First-principles data

Calculations on Ti₄Ta₄CrMo in P1̄, #2 ((001) biaxial strain, ε = -3.6%) with PBEsol (remark: without LO-TO splitting) yield a highest Γ-point phonon frequency of 260 cm-1.
With PBEsol, we obtain for LaBiO₂Te in I4mm, #107 (remark: without LO-TO splitting) a highest Γ-point phonon frequency of 410 cm-1.
Calculations on Na₂TiCl₆ in P3̄m1, #164 with PET-OMat-S (machine-learned potential) (remark: doubtful: it relaxed to a cell whose proportions differ from the given one's by over 8%; without LO-TO splitting) yield a highest Γ-point phonon frequency of 339 cm-1.
With r²SCAN+D3(BJ)-ATM, we obtain for HfTiSi₂S₈ in I4̄m2, #119 (remark: without LO-TO splitting) a highest Γ-point phonon frequency of 611 cm-1.
Calculations on Sc₂CF₂ in R3̄m, #166 ((0001) biaxial strain, ε = +2.25%) with PET-MAD-S 1.6+D3(BJ) (machine-learned potential) (remark: without LO-TO splitting) yield a highest Γ-point phonon frequency of 652 cm-1.
With MACE-MPA-0 (machine-learned potential), we obtain for Sn7Ge4Si in P3m1 (remark: without LO-TO splitting) a highest Γ-point phonon frequency of 290 cm-1.
With PBEsol, we obtain for CuCrSe₂ in R3m, #160 (15 GPa) (remark: without LO-TO splitting) a highest Γ-point phonon frequency of 337 cm-1.
With r2SCAN, we obtain for Mg₂SnGeAs₄ in I4̄, #82 (remark: without LO-TO splitting) a highest Γ-point phonon frequency of 298 cm-1.
With PET-OMAD-S (machine-learned potential), we obtain for W₂GaC in R3m, #160 (remark: without LO-TO splitting) a highest Γ-point phonon frequency of 700 cm-1.
Calculations on Li₂O in P4₂/mnm, #136 ((001) biaxial strain, ε = +1%) with PBEsol (remark: without LO-TO splitting) yield a highest Γ-point phonon frequency of 684 cm-1. As measured, unstrained Li2O (antifluorite, Fm-3m) has a highest zone-centre phonon of 520 cm⁻¹ (powder, Raman spectroscopy).
Calculations on PbCd3S4 in Cm (on the lattice of PbCd3Se4) with PBEsol (remark: without LO-TO splitting) yield a highest Γ-point phonon frequency of 265 cm-1.
With PET-MAD-S 1.6+D3(BJ) (machine-learned potential), we obtain for Sr2TeI2 in P-3m1 (+2% biaxial strain in the (0001) plane) (remark: without LO-TO splitting) a highest Γ-point phonon frequency of 150 cm-1.
With PBEsol, we obtain for Cd₃HgSn₄S₄ in Cm, #8 (uniaxial [001] strain of +2%) (remark: without LO-TO splitting) a highest Γ-point phonon frequency of 245 cm-1.
With PBEsol, we obtain for RbHS in Cmcm, #63 (remark: without LO-TO splitting) a highest Γ-point phonon frequency of 2535 cm-1.
Calculations on HfZrTiSe₆ in P312, #149 with HSE06+D3(BJ) (remark: without LO-TO splitting) yield a highest Γ-point phonon frequency of 284 cm-1.
With r²SCAN+D3(BJ), we obtain for Hf2S3Se in Pm (-2.25% biaxial strain in the (100) plane, other dimensions held) (remark: without LO-TO splitting) a highest Γ-point phonon frequency of 338 cm-1.
With rVV10, we obtain for SnF4 in I-43m (at 6 GPa) (remark: without LO-TO splitting) a highest Γ-point phonon frequency of 581 cm-1.
Calculations on CaPb₂SnTe₄ in P4/mmm, #123 with r2SCAN (remark: without LO-TO splitting) yield a highest Γ-point phonon frequency of 147 cm-1.
With r2SCAN, we obtain for TiRu2RhAl2 in Cmmm (remark: without LO-TO splitting) a highest Γ-point phonon frequency of 348 cm-1.
With MACE-MPA-0 (machine-learned potential), we obtain for Sr₃TiAl₂O₉ in P3̄m1, #164 ((0001) biaxial strain, ε = +0.5%) (remark: without LO-TO splitting) a highest Γ-point phonon frequency of 666 cm-1.
Calculations on SnGe₂Pb₂ in Imm2, #44 with PBEsol (remark: without LO-TO splitting) yield a highest Γ-point phonon frequency of 223 cm-1.
With PET-OMat-S+D3(BJ) (machine-learned potential), we obtain for Al₅PAs₃Sb in R3m, #160 (remark: without LO-TO splitting) a highest Γ-point phonon frequency of 440 cm-1.
Calculations on VTaP₂ in Imm2, #44 with PBEsol (remark: without LO-TO splitting) yield a highest Γ-point phonon frequency of 409 cm-1.
With PET-OMAD-S (machine-learned potential), we obtain for LaLi4Ag2 in I4/mmm (remark: without LO-TO splitting) a highest Γ-point phonon frequency of 380 cm-1.
Calculations on AlB₅N₆ in P3m1, #156 (2.5 GPa) with r2SCAN (remark: without LO-TO splitting) yield a highest Γ-point phonon frequency of 1275 cm-1.
With GFN1-xTB (tight binding), we obtain for InB₃N₃P in R3m, #160 (remark: without LO-TO splitting) a highest Γ-point phonon frequency of 1108 cm-1.
With HSE06+D3(BJ), we obtain for ZrPt₂Se₆ in P3̄m1, #164 (remark: without LO-TO splitting) a highest Γ-point phonon frequency of 282 cm-1.
With r2SCAN, we obtain for GaAl₂P₂Sb in Imm2, #44 (remark: without LO-TO splitting) a highest Γ-point phonon frequency of 416 cm-1.
With HSE06, we obtain for ScGe₂ in Cmcm, #63 (remark: without LO-TO splitting) a highest Γ-point phonon frequency of 280 cm-1.
Calculations on CdHg₃ZnS₅ in R3m, #160 (2 GPa) with PET-OMat-S (machine-learned potential) (remark: without LO-TO splitting) yield a highest Γ-point phonon frequency of 315 cm-1.
With SG4, we obtain for WPt₃ in I4/mmm, #139 (5 GPa) (remark: without LO-TO splitting) a highest Γ-point phonon frequency of 191 cm-1.
Calculations on orthorhombic PdSi with r2SCAN (remark: without LO-TO splitting) yield a highest Γ-point phonon frequency of 378 cm-1.